DFT results

formula, space group, system, measured, functional, remark, result
BN, Fmm2, at 4 GPa, -, rev-vdW-DF2, -, hole mass (harmonic mean over directions) 0.903 m_e
AlInO₃, #160, +2.4% biaxial (0001) strain at constant perpendicular cell length, -, DFT-PBEsol, doubtful, hole mass (harmonic mean over directions) 1.662 m_e
ordered Sc₀.₇₅Al₀.₂₅N, #139, (001) in-plane biaxial strain of -0.5%, -, DFT-PBE, -, hole mass (harmonic mean over directions) 0.317 m_e
NaN3, R-3m, +2% uniaxial strain along [0001], -, DFT-PBEsol, -, "hole mass (harmonic mean over directions) 2.259 m_e; energy relative to the unstrained cell 1.417 meV/atom; uniaxial stress, positive in tension 1.595 GPa"
cubic cerium(IV) oxide, -, (001) in-plane biaxial strain of +1.5%, -, DFT-r2SCAN, -, "hole mass (harmonic mean over directions) 1.445 m_e; energy relative to the unstrained cell 6.700 meV/atom; mean in-plane stress, positive in tension 5.852 GPa"
α-boron suboxide, -, -, -, PBE+D3, doubtful, hole mass (harmonic mean over directions) 0.560 m_e
beryllium telluride, #216, +0.5% uniaxial strain parallel to [111], -, TASK, -, hole mass (harmonic mean over directions) 0.286 m_e
calcium fluoride, #225, -3% biaxial (001) strain at constant perpendicular cell length, -, r2SCAN+rVV10, -, hole mass (harmonic mean over directions) 1.824 m_e
aluminum nitride, -, (0001) in-plane biaxial strain of +2%, -, PBEsol+D3, -, hole mass (harmonic mean over directions) 0.623 m_e
InBN2, P-4m2, -, -, DFT-PBEsol, -, hole mass (harmonic mean over directions) 0.294 m_e; shear modulus (Hill average) 113.6 GPa; Young's modulus (Hill average) 290.6 GPa; elastic constant C11 397.5 GPa; elastic constant C12 73.52 GPa
pyrite-type MgSe2, Pa-3, -, -, LAK, doubtful, hole mass (harmonic mean over directions) 0.803 m_e
CNNaO, #160, (0001) in-plane biaxial strain of +1.5%, -, DFT (LDA), -, hole mass (harmonic mean over directions) 2.279 m_e
1T-tin(IV) sulfide, -, -1.5% biaxial (0001) strain at constant perpendicular cell length, -, r2SCAN+D3(BJ), -, "hole mass (harmonic mean over directions) 0.588 m_e; energy relative to the unstrained cell 6.369 meV/atom; mean in-plane stress, positive in tension -2.784 GPa"
aluminum arsenide, -, "[110] axis strained by -3.6%, remaining dimensions unchanged", -, DFT (LDA), -, hole mass (harmonic mean over directions) 0.240 m_e
cubic BaSnO3, Pm-3m, -, -, DFT-PBEsol, doubtful, hole mass (harmonic mean over directions) 0.960 m_e
GaN₃Sc₂, #164, -, -, DFT-r2SCAN, -, hole mass (harmonic mean over directions) 0.684 m_e
rhombohedral BaTiO3, R3m, +1.5% uniaxial strain along [0001], -, DFT (LDA), doubtful, hole mass (harmonic mean over directions) 1.141 m_e
zinc-blende AlP, F-43m, -1.5% biaxial strain in the (001) plane, -, LDA (VWN), -, hole mass (harmonic mean over directions) 0.344 m_e
zircon-type calcium chromate, -, -, -, DFT-PBEsol, -, hole mass (harmonic mean over directions) 4.758 m_e; shear modulus (Hill average) 29.47 GPa; Young's modulus (Hill average) 78.48 GPa; elastic constant C11 143.7 GPa; elastic constant C12 23.04 GPa
C₂K₂Pd, #164, +0.5% uniaxial strain parallel to [0001], -, DFT-PBE, doubtful, hole mass (harmonic mean over directions) 0.741 m_e
Li8SnO6, R-3, -, -, DFT-PBE, doubtful, hole mass (harmonic mean over directions) 1.950 m_e
cubic barium fluoride, -, at 7.5 GPa, -, LAK, doubtful, hole mass (harmonic mean over directions) 3.219 m_e
carbon, #227, (001) in-plane biaxial strain of +2%, "unstrained C (diamond, Fd-3m): hole mass 0.75 m_e (298 K)", DFT-PBE, -, "hole mass (harmonic mean over directions) 0.335 m_e; energy relative to the unstrained cell 15.71 meV/atom; mean in-plane stress, positive in tension 21.22 GPa"
cadmium telluride, -, (001) in-plane biaxial strain of +1%, unstrained CdTe (F-43m): hole mass 0.72 mₑ (of the heavy hole), DFT-PBE, -, "hole mass (harmonic mean over directions) 0.133 m_e; energy relative to the unstrained cell 0.755 meV/atom; mean in-plane stress, positive in tension 0.378 GPa"